Simulation summary

[PBEsol+SOC] Ta2WMo in P4/mmm: density of states within about 0.2 eV of the Fermi level = 0.677 states/eV per atom, mean Fermi velocity = 6.534 10⁵ m/s
[PBEsol] KRb3SeTe in R3m, no. 160 (remark: doubtful): hole mass (harmonic mean over directions) = 2.413 m_e
[PBEsol] MgYAgCu in F-43m, no. 216: bulk modulus = 76 GPa
[PBEsol] MgCdZn2Te4 in Amm2, no. 38 (remark: without LO-TO splitting): highest zone-center phonon frequency = 264 cm⁻¹
[rev-vdW-DF2] TlCdInI2Br4 in C2, no. 5: calculated band gap = 1.80 eV
[rVV10] TiO2 in R3m, no. 160: volume = 11.6 Å³ per atom [observed: TiO2 (P42/mnm): volume 10.40 Å³/atom (diffraction)]
[PBEsol+SOC] SrFeIrSe6 in P312, no. 149: calculated band gap = 0.00 eV
[SG4] PtPd2In3 in P4/mmm: calculated band gap = 0.00 eV
[HSE06] Lu10CuAu in I4/mmm, no. 139, under uniaxial strain of -1.2% in the [001] direction: calculated band gap = 0.00 eV
[SCAN+rVV10] Sr4ZnAl in P4/mmm: calculated band gap = 0.00 eV
[PBEsol] InGaB2N4 in I-42m, no. 121, 4.5 GPa: volume = 9.0 Å³ per atom
[r2SCAN+rVV10] MgNi3S4 in P-43m, no. 215, [001], [110] shear strain component = +4.5%: density of states within about 0.2 eV of the Fermi level = 0.785 states/eV per atom, energy relative to the unstrained cell = 2.750 meV/atom, shear stress = 1.131 GPa
[PET-OMat-S (machine-learned potential)] InGaAl2N4 in P-42m, no. 111, (110) plane strained biaxially by +2.4%: volume = 12.6 Å³ per atom
[HSE06] CrCuTe4 in P2/m, +3% biaxial strain in the (100) plane: net magnetic moment = 0.51 μB per atom
[PBEsol] TiAu4Al3 in P4/mmm: formation energy = -0.41 eV per atom
[r2SCAN+rVV10] TlSnI3 in R-3, no. 148: elastic constant C13 = 16.17 GPa, elastic constant C33 = 20.48 GPa, elastic constant C44 = 4.08 GPa, Poisson's ratio (Hill average) = 0.451, longitudinal speed of sound in a polycrystal = 1.837 km/s, transverse speed of sound in a polycrystal = 0.547 km/s
[HSEsol+SOC] W2MoC2Si in Cm, no. 8: calculated band gap = 0.00 eV
[mBJ] GaAl2PAs2 in P3m1: calculated band gap = 2.00 eV
[r2SCAN] Fr2AgBiCl6 in Fm-3m, no. 225: formation energy = -1.57 eV per atom
[r2SCAN] Ti2Pt2GeSi in R3m (remark: without LO-TO splitting): highest zone-center phonon frequency = 328 cm⁻¹
[r2SCAN] Ca2Rh2Ag in Immm: density = 6.228 g/cm³, mean distance to the nearest neighbour = 2.707 Å, lattice constant a = 4.591 Å, lattice constant b = 5.304 Å, lattice constant c = 8.626 Å, mean distance from the Ag site to its 4 nearest neighbours = 2.694 Å
[r2SCAN] SrMg2N2 in P-3m1: lowest optical phonon at the zone centre (negative if imaginary) = 139.9 cm⁻¹, mean lattice thermal conductivity at 300 K = 11.47 W/(m K), lattice thermal conductivity across the c axis at 300 K = 12.87 W/(m K), lattice thermal conductivity along the c axis at 300 K = 8.686 W/(m K), mean lattice thermal conductivity at 300 K with a single isotope of each element = 11.67 W/(m K)
[PET-OMat-S (machine-learned potential)] AgCu3 in Pmmm, no. 47: volume = 13.3 Å³ per atom
[r2SCAN] Sc2InAlN4 in Pm, no. 6: lattice constant a = 5.234 Å, lattice constant b = 3.431 Å, lattice constant c = 6.007 Å, density = 4.429 g/cm³, mean distance to the nearest neighbour = 2.000 Å, β of the conventional cell = 90.14 °